* WP2 (Cmc21), -2% uniaxial strain along [010]: PBE lattice parameter a 3.202 Å, unit cell dimension b 10.99 Å, c-axis lattice parameter 5.029 Å, ρ_calc 9.223 g/cm3, average nearest-neighbor distance 2.265 Å, minimum distance from P to its nearest neighbors 2.160 Å; vs measured: WP2 (Cmc21): a = 3.168, b = 11.165, c = 4.975 Å (295 K, X-ray diffraction, on the paper's own axes); unstrained WP2 (MoP2 type, Cmc21): density 9.17 g/cm³
* LaCrGe3 (P63/mmc), under biaxial strain of -1% in the (0001) plane: PW91 mean density of states in a window of roughly ±0.2 eV centred on EF 0.346 states/eV per atom, spin polarization around the Fermi energy -46.78 %, maximum site-projected spin moment 1.731 μB; vs measured: unstrained LaCrGe3 (hexagonal BaNiO3-type, P63/mmc): ordered moment 1.25 μB (for Cr)